DFT results

## nickel copper antimonide (Ni2CuSb) (P4/mmm, no. 123)
LDA results
density of states N(E) averaged over approximately E_F ± 0.2 eV: 0.716 states/eV per atom
⟨v_F⟩: 4.055 10⁵ m/s

## iron silicide (FeSi2) (Cmce, no. 64), (010) biaxial strain, ε = -1%
DSH results
calculated energy band gap: 1.55 eV
observed: unstrained FeSi2 (orthorhombic β, Cmce): band gap = 0.85 eV (298 K, direct)

## HfSbTe4 (C2/m, no. 12)
rev-vdW-DF2 results
volume per atom: 31.4 A^3/atom

## CdGa4Sb4Se (R3m)
HSE06 results
calculated smallest valence-to-conduction band gap at the same k-point: 0.737 eV

## CaIrFeP2 (I-4m2)
PBEsol results
heat of formation: -0.89 eV/atom

## AgBi2S3Cl (P21/m, no. 11)
PBEsol results
volume per atom: 22.5 A^3/atom
observed: volume = 23.39 Å³/atom (diffraction)

## Hf2Zr2CN3 (P3m1)
r2SCAN+rVV10 results
calculated energy band gap: 0.00 eV

## CaCdC2O6 (R-3, no. 148)
r2SCAN results
onset of the high-absorption region (α ≥ 10/μm): 5.574 eV
reflectance R at λ = 589 nm: 7.124 %
n at 589 nm: 1.728
Im(ñ) at 589 nm: 0.000
n at 193 nm: 2.079
Im(ñ) at 193 nm: 0.290

## C6H6N2O4S (Cc, no. 9)
revM06 results
calculated energy band gap: 5.73 eV

## ReW3S4Te4 (Pm, no. 6)
rev-vdW-DF2 results
heat of formation: -0.36 eV/atom

## Pt5S8Se2 (P-3m1), at 1 GPa
SevenNet-0+D3(BJ) (machine-learned potential) results
volume per atom: 17.8 A^3/atom

## Ag2PbS3 (Cc)
HSE06 results
remark: doubtful: the gap is so narrow that the bands may be crossed or inverted
calculated smallest valence-to-conduction band gap at the same k-point: 0.203 eV

## HfP2O6F2 (P-3m1, no. 164)
SevenNet-l3i5+D3(BJ) (machine-learned potential) results
heat of formation: -2.81 eV/atom

## intermetallic NbMn2Ga (Fm-3m, no. 225), antiferromagnetic order between adjacent (110) planes
LDA+SOC results
density of states N(E) averaged over approximately E_F ± 0.4 eV: 1.004 states/eV per atom
largest atomic spin magnetic moment: 1.032 μB
maximum absolute m_orb over all atomic sites: 0.011 μB

## ruthenium aluminum silicide (Ru3Al2Si) (Cmmm, no. 65), (100) biaxial strain, ε = +1.5%
r2SCAN results
maximum first-shell bond length around silicon: 2.555 Å
lattice strain Δd/d_0 of the (100) planes: -1.092 %

## MgHg2Hf3Ti3Ag3 (Cmm2, no. 35), uniaxial [010] strain of -0.5%
HSE06 results
volume per atom: 19.3 A^3/atom

## intermetallic TiCrIr6 (P4/mmm, no. 123)
r2SCAN results
remark: doubtful
volume per atom: 14.0 A^3/atom

## Ti2SiGe (C2/m, no. 12)
LDA results
density of states N(E) averaged over approximately E_F ± 0.2 eV: 0.573 states/eV per atom

## cadmium zinc telluride (CdZn7Te8) (R3m, no. 160)
MACE-MPA-0 (machine-learned potential) results
bulk elastic modulus: 44 GPa

## C4H10Se (P21), at 3 GPa
HSE06+D3(BJ) results
calculated energy band gap: 4.45 eV

## Cu2In2O2SSe (P4mm)
r2SCAN+D4 results
remark: doubtful: it includes the strain energy of another functional's geometry
heat of formation: -0.84 eV/atom

## MnGa2Al6 (P-62m), +1% uniaxial strain along [0001]
mBEEF results
volume per atom: 15.5 A^3/atom

## In3B2As5 (Imm2)
HSE06 results
ρ_calc: 5.727 g/cc
⟨d_NN⟩: 2.266 Å
a-axis length: 3.850 Å
length of lattice vector b: 19.36 Å
c lattice constant: 5.763 Å
avg. NN distance at the In site (4 neighbors): 2.606 Å

## potassium tungsten oxide (K4WO5) (I4, no. 79), (110) biaxial strain, ε = -1%
PET-OMat-S (machine-learned potential) results
volume per atom: 18.6 A^3/atom

## HfZrMoN2 (Cm)
SOGGA results
density of states N(E) averaged over approximately E_F ± 0.2 eV: 0.321 states/eV per atom

## intermetallic Ta4Mo3 (P6/mmm, no. 191)
HSE06 results
heat of formation: -0.04 eV/atom

## strontium calcium magnesium hydride (SrCaMgH6) (P3m1, no. 156)
PBEsol results
volume per atom: 10.9 A^3/atom

## intermetallic TaAuGa2 (P4/mmm, no. 123)
MS2 results
volume per atom: 15.8 A^3/atom

## alpha-GeSe (Pnma), -1.5% biaxial strain in the (001) plane
PBEsol0 results
calculated smallest valence-to-conduction band gap at the same k-point: 2.051 eV
observed: unstrained GeSe (Pnma): smallest direct gap = 1.15 eV (single crystal, room-temperature absorption)

## intermetallic Zr6TiV3Ag2 (Pmm2, no. 25)
SevenNet-l3i5 (machine-learned potential) results
energy difference ΔE with respect to the I4mm ordered configuration: -0.998 meV atom⁻¹

## intermetallic Hf3Ru4Zn (R-3m, no. 166), (0001) biaxial strain, ε = +2%
HSE06 results
volume per atom: 16.3 A^3/atom

## intermetallic FePtNi4 (Cmmm, no. 65), (100) biaxial strain, ε = +4.5%
EAM (force field) results
E_strained − E_unstrained: 16.18 meV atom⁻¹
direction-averaged in-plane stress σ_ip (positive for tension): 3.873 GPa